- cubic rubidium borohydride in F-43m: r2SCAN+rVV10 cohesive energy 3.20 eV per atom
- sodium metasilicate in Cmc21: MACE-MPA-0 (a learned potential that was trained on PBE), at its own relaxed structure and not DFT's volume 13.4 Å³ per atom [experiment: volume 12.58 Å³/atom (diffraction)]
- rocksalt thorium mononitride in Fm-3m: vdW-DF2 volume 18.5 Å³ per atom [experiment: volume 17.07 Å³/atom (diffraction)]
- corundum (alumina): HSEsol formation energy -3.27 eV per atom [experiment: formation enthalpy -1675.7 kJ/mol, or -3.4735 eV/atom (corundum, single crystal, 298.15 K, combustion calorimetry)]